Simulation summary

Formula	Symmetry	System	lab value	Functional	Result
2H β-CuCNS	-	niobium atom occupying a copper lattice site, 1 out of 8	undoped CuCNS (P63mc): band gap = 3.6 eV	HSE	calculated widest DOS gap near the Fermi level E$_{F}$ 1.408 eV; calculated E$_{LUMO}$ − E$_{HOMO}$ 1.290 eV
Ag1 Ga2 Pd2 Sc1	No. 164	-	-	MACE-MPA-0 (machine-learned potential)	modulus of rigidity (Hill average) 30.15 GPa; E$_{Hill}$ 82.24 GPa; elastic tensor component C$_{11}$ 181.3 GPa; elastic tensor component C$_{12}$ 90.00 GPa; elastic tensor component C$_{13}$ 70.38 GPa; elastic tensor component C$_{33}$ 115.4 GPa